Ag₂Ba₂CaS₄ (010) surface in C2/m, thickness t = 6.1 Å by SOGGA (remark: doubtful: the gap is so narrow that the bands may be crossed or inverted) → calculated direct band gap 0.043 eV
KAuTe2 in P4/mbm, (100) surface, 8.0 Å film by DFT-HSE06 → calculated direct band gap 1.862 eV
As₃GaIn₃N (010) surface in Cm, thickness t = 8.1 Å by HSE12s → calculated direct band gap 1.369 eV
SbSe2 in C2/m, sheet, 1 layer by HSE12 → calculated direct band gap 2.586 eV
AlAs₃Ga₂ (010) surface in Cc, thickness t = 10.4 Å by HISS+SOC → calculated direct band gap 2.182 eV
AgCuHgS₄Si (100) surface in I4̄, thickness t = 8.3 Å by DFT-r2SCAN (remark: doubtful: the gap is so narrow that the bands may be crossed or inverted) → calculated direct band gap 0.214 eV
ordered Mg₀.₄Cd₀.₂Zn₀.₄S in I4̄m2 by DFT-PBEsol → calculated direct band gap 2.186 eV
BiCa₂F in P4/nmm by optB88-vdW → calculated direct band gap 0.691 eV
CaAg2GeF8 in Cmmm by DFT-HSE06 → calculated direct band gap 3.840 eV
ordered Mg₀.₄Hg₀.₂Zn₀.₄Te in Imm2 by DFT-HSE06 → calculated direct band gap 1.772 eV
Pb₃S₂Se in P2₁/m by DFT-PBEsol → calculated direct band gap 0.197 eV
Ge2Bi2Se5 in Cm by HSEsol → calculated direct band gap 0.716 eV
RbHS in R3m, (11-20) surface, 15.5 Å film by HSE12s → calculated direct band gap 3.946 eV
In2Al3PAs4 in Cm, (010) surface, 4.1 Å film by HSE12 → calculated direct band gap 2.837 eV
ordered Cd₀.₆Zn₀.₄S, film with its surfaces parallel to the (100) planes, thickness ≈ 8 Å, indexed as {110} in the underlying cubic cell, Se substituted for the outermost S by DFT-HSE06 → calculated direct band gap 2.660 eV
Rh2O3(II)-type In₂O₃ (010) surface, thickness t = 8.3 Å by HSE06@PBE → calculated direct band gap 1.646 eV [expt.: bulk In2O3 (cubic bixbyite, Ia-3): band gap 2.7 eV (single crystal, photoemission)]
Br₂CaClK (100) surface in Cmcm, thickness t = 8.4 Å by DFT-HSE06 → calculated direct band gap 4.715 eV
AsGaRa (112̄0) surface in P3m1, thickness t = 8.7 Å by DFT-HSE06 → calculated direct band gap 0.994 eV
AcNaTe₂ (112̄0) surface in R3̄m, thickness t = 9.4 Å by DFT-HSE06 → calculated direct band gap 2.500 eV
OsTe2 in Pnnm by MS-PBEl → calculated direct band gap 1.051 eV
ordered Mg₀.₅Cd₀.₅Se₀.₅Te₀.₅ (010) surface in Cc, thickness t = 8.8 Å by DFT-HSE06 → calculated direct band gap 2.836 eV
SrZnOTe in Cmc21, (100) surface, 4.2 Å film by DFT-HSE06 → calculated direct band gap 3.138 eV
ordered Sn₀.₂₅Ge₀.₇₅ (001) surface in Cmcm, H-passivated thin film, t = 8.3 Å by vdW-DF3-opt1 → calculated direct band gap 0.864 eV
BrF₂K₃ (100) surface in Immm, thickness t = 10.7 Å by DFT-PBEsol → calculated direct band gap 3.602 eV